First-principles data

compound	space group	case	functional	remark	result	measured
TaSSe	No. 160	-	r2SCAN+rVV10	doubtful: it includes the strain energy of another functional's geometry	formation energy -1.1 eV per atom	-
Ru2CoAl3	P4/nmm	neutral Ru-on-Al antisite (8-fold site), 24-atom cell, from the pure elements	LDA	doubtful: it includes the strain energy of another functional's geometry	E_form 2.2 eV	-
ordered Sc0.625Al0.375N	No. 81	nitrogen-site phosphorus (next to 2 Al and 2 Sc), 1 out of 16	HSE06	-	substitution energy E_sub 2.6 eV	-
HgZnSTe	No. 115	tellurium-site arsenic (next to 4 Hg), 1 out of 8	PBEsol0	doubtful	net spin magnetisation per cell 1 Bohr magnetons	-
chalcopyrite AgInS2	I-42d	Rh substituting for Ag, 12.5% Rh	PBEsol+DMFT	-	maximum long-time d-shell magnetic moment in the paramagnetic phase 1.535 Bohr magnetons; max. d-shell μ_inst 1.736 Bohr magnetons	-
Cr2GaC MAX phase	-	gallium-site lead, 12.5% Pb doping	HISS	doubtful	net spin magnetisation per cell 46.82 Bohr magnetons	-
YbIn	Pm-3m	-	PBEsol	-	atomic volume 26 A^3/atom	volume = 27.60 Å³/atom (diffraction)
TiNi5	F-43m	-	PBEsol	-	electronic density of states near the Fermi level (within about 0.4 eV) 1.326 states/eV per atom; G_Hill 108.3 GPa; isotropic Young's modulus in the Voigt–Reuss–Hill (VRH) scheme 278.5 GPa; second-order elastic constant C11 342.5 GPa; second-order elastic constant C12 153.8 GPa; second-order elastic constant C44 118.8 GPa	-
CsPtF6	No. 166	-	r2SCAN	-	lattice parameter along the a axis 7.994 Å; c-axis lattice parameter 7.940 Å; crystallographic density Dx 5.011 g/cc; mean nearest-neighbour distance 2.047 Å; minimum atomic pair distance r_min 1.899 Å	-
Ti4Fe3RuAl8	No. 215	-	r2SCAN	-	formation energy -0.4 eV per atom	-
Ga3Al2N2P3	No. 8	-	HISS	-	calculated widest gap in the density of states around EF 1.271 eV; calculated energy gap between occupied and unoccupied states 1.271 eV	-
MgAl2O4	No. 141	-	GW (G0W0@r2SCAN)	-	calculated widest gap in the density of states around EF 8.154 eV; calculated energy gap between occupied and unoccupied states 8.154 eV	-
ZrTiS2Se2	No. 10	-	HSE06+D3(BJ)	-	B0 47 GPa	-
ordered Ge1.5Si15.5Ga	No. 42	intermediate defect pair	PBEsol	doubtful	defect pairing energy (negative when pairing is favourable) 0.045 eV	-
Ti3Co4Cu	R-3m	neutral Co vacancy (next to 6 Co, 1 Cu and 7 Ti), 32-atom cell	LDA	-	electronic density of states near the Fermi level (within about 0.4 eV) 0.727 states/eV per atom	-
(11-20)-oriented Y2CS surface	No. 194	t_film = 5.5 Å	HSE06	-	calculated Eg^dir 0.892 eV	-
SrPdSb	No. 187	-	PET-OMat-S (machine-learned potential)	without LO-TO splitting	highest optical phonon frequency at Γ 180 cm^-1	-
gamma-MnO2	C2/m	(001) surface, 6.0 Å film	HISS	not the ground state	max. atomic spin moment ms 2.772 Bohr magnetons	-
tilasite (CaMgAsO4F)	-	arsenic-site antimony, 1 out of 4	HSE06	-	lattice parameter along the a axis 6.788 Å; b-axis length 9.016 Å; c-axis lattice parameter 7.192 Å; average bond length at the dopant site (4 nearest neighbors) 1.861 Å; volumetric strain based on volume per atom 2.368 %	-
YTl2InBr6	No. 146	indium-site cadmium, 1 out of 4	LDA	doubtful: it includes the strain energy of another functional's geometry	substitution energy E_sub 1.1 eV	-
USeO5	No. 11	-	HISS	-	calculated Eg^dir 5.208 eV; harmonic mean of the directional hole effective masses 3.061 m₀	-
In2Al4P5As	P3m1	-	BEEF-vdW	-	G_Hill 39.34 GPa; isotropic Young's modulus in the Voigt–Reuss–Hill (VRH) scheme 99.63 GPa; second-order elastic constant C11 127.6 GPa; second-order elastic constant C12 48.07 GPa	-
Sr3InAlSi2	Imm2	(010) surface, 9.5 Å film	HSE12	-	electronic density of states near the Fermi level (within about 0.2 eV) 0.311 states/eV per atom	-
Ga3P2As	No. 12	arsenic-site antimony, 1 out of 6	r2SCAN	-	calculated widest gap in the density of states around EF 0.739 eV; calculated energy gap between occupied and unoccupied states 0.739 eV	-
Ge2OF4	No. 9	neutral interstitial hydrogen atom, simulation box of 28 atoms	r2SCAN	-	net spin magnetisation per cell 1 Bohr magnetons	-
Sc6P2As3Sb	No. 12	phosphorus-site germanium, 1 out of 6	PBEsol	doubtful: it relaxed to a cell whose proportions differ from the given one's by over 8%	electronic density of states near the Fermi level (within about 0.4 eV) 0.222 states/eV per atom	-
Li2S	P63/mmc	(11-20) surface, 3.9 Å film	LAK	doubtful: it includes the strain energy of another functional's geometry	surface energy 0.5 J/m2	-
Li2PbF6	No. 146	-	PBEsol+U	-	calculated widest gap in the density of states around EF 4.266 eV; calculated energy gap between occupied and unoccupied states 3.476 eV	-
Cu2SnTe3	Cm	-	r2SCAN	-	lattice parameter along the a axis 7.483 Å; b-axis length 12.98 Å; c-axis lattice parameter 4.363 Å	-
Ag4In5	C2/m	-	r2SCAN	-	electronic density of states near the Fermi level (within about 0.2 eV) 0.328 states/eV per atom	-
(10-10)-oriented La2Zn3Al6 surface	No. 189	t_film = 13.4 Å	r2SCAN	-	mean nearest-neighbour distance 2.674 Å; geometric slab thickness excluding atomic radii 11.89 Å; minimum atomic pair distance r_min 2.522 Å	-
Rh2Co	No. 164	-	PBEsol	-	electronic density of states near the Fermi level (within about 0.2 eV) 1.284 states/eV per atom; spin polarisation of the electronic states near the Fermi level -13.42 %; G_Hill 149.3 GPa; isotropic Young's modulus in the Voigt–Reuss–Hill (VRH) scheme 378.0 GPa; second-order elastic constant C11 505.7 GPa; second-order elastic constant C12 170.3 GPa	-